formula  space group  case  experiment  theory  average volume per atom [A^3/atom]
Ge5Si  P3m1  -0.8% uniaxial strain along [0001]  -  Tersoff (force field)  22.0
NbTa<sub>2</sub>Mo<sub>5</sub>  I4/mmm, tetragonal  -  -  r²SCAN+SOC  16.4
TiReSSe<sub>3</sub>  P3m1, trigonal  -  -  r²SCAN+rVV10  20.6
Sc<sub>2</sub>CuAgSn<sub>2</sub>S<sub>6</sub>  Cm, monoclinic  -  -  r²SCAN  21.7
3R-ZrCl<sub>2</sub>  R3m, rhombohedral  -  volume = 21.33 Å³/atom (diffraction)  rVV10  21.9
RaPdO<sub>3</sub>  P6<sub>3</sub>mc, hexagonal  -  -  TM  15.4
MgCd<sub>3</sub>Se<sub>4</sub>  P-43m, cubic  -  -  r²SCAN  28.2
LuAuSi  P6<sub>3</sub>mc, hexagonal  -  LuAuSi (P-6m2): volume = 18.79 Å³/atom (diffraction)  GGA-PBEsol  18.7